Calculated properties

We ran r²SCAN on Zr6CuSn (Pm-3) and found that its a-axis lattice constant is 5.537 angstrom, its ρ is 7.136 g/cm³, its mean nearest-neighbour distance is 2.800 angstrom, its shortest Sn–X distance (X in the first shell) is 3.111 angstrom and its largest Sn–ligand distance in the first coordination shell is 3.111 angstrom.

We ran HSE06 on Ca2MgTe3 (Immm, #71) (remark: doubtful: it includes the strain energy of another functional's geometry) and found that its E_f is -1.52 eV/atom.

When In3Ga4P6As (Cm, #8) (-1.5% biaxial strain in the (100) plane) is calculated with optB88-vdW, the computed electronic band gap is 1.02 eV.

We ran mBEEF on Mn4CuTe8 (F-43m, #216) and found that its magnetic moment per atom is 1.02 μB per atom.

When Rh3Co13 (Cmm2, #35) is calculated with PBEsol, the E_f is 0.03 eV/atom.

We ran PBEsol on SrPtSn (P213) and found that its electronic density of states near the Fermi level (within about 0.4 eV) is 0.408 states/eV per atom.

We ran r²SCAN on fluorite AmO2 (remark: doubtful) and found that its electronic density of states near the Fermi level (within about 0.2 eV) is 0.715 states/eV per atom, its Fermi velocity averaged over the Fermi surface is 2.441 10⁵ m/s and its spin polarization P close to the Fermi level is 100 %.

We ran HSE06 on Hf2SnSe6 (C2/m) (+1.8% shear strain between [010] and [100]) and found that its computed electronic band gap is 0.96 eV.

When Cs6BiSbSe6 (R3m) is calculated with TASK, the average electron effective mass is 0.82 mₑ.

We ran SevenNet-0 (machine-learned potential) on TiNiAl4 (P-1) and found that its transverse wave speed cT in a polycrystalline solid is 2.563 km s⁻¹ and its elastic Debye temperature θD is 348.3 K.

We ran r²SCAN on La4PS7 (P-4m2, #115) and found that its ρ is 4.934 g/cm³, its mean nearest-neighbour distance is 2.904 angstrom, its a-axis lattice constant is 4.014 angstrom, its cell length c is 16.94 angstrom and its mean distance between the phosphorus site and the 8 closest atoms is 2.987 angstrom.

When TaAu (P4/mmm, #123) is calculated with HSE06, the incompressibility is 210 GPa.

We ran r2SCAN-L on CO2 phase III (+2.4% uniaxial strain along [100]) and found that its average electron effective mass is 0.74 mₑ.

Experiment gives LiLa2RuO6 (P21/c) an ordered moment of 2.2 μB (for Ru, give or take 0.2, by neutron diffraction). We ran EV93 on LiLa2RuO6 (P21/c) and found that its largest single-site spin moment (m_max) is 1.963 μB.

When W6AgSe8 (R-3, #148) is calculated with r²SCAN, the electronic density of states near the Fermi level (within about 0.4 eV) is 0.523 states/eV per atom.

When Sn2GePb (I-42d) is calculated with BEEF-vdW, the E_f is 0.12 eV/atom.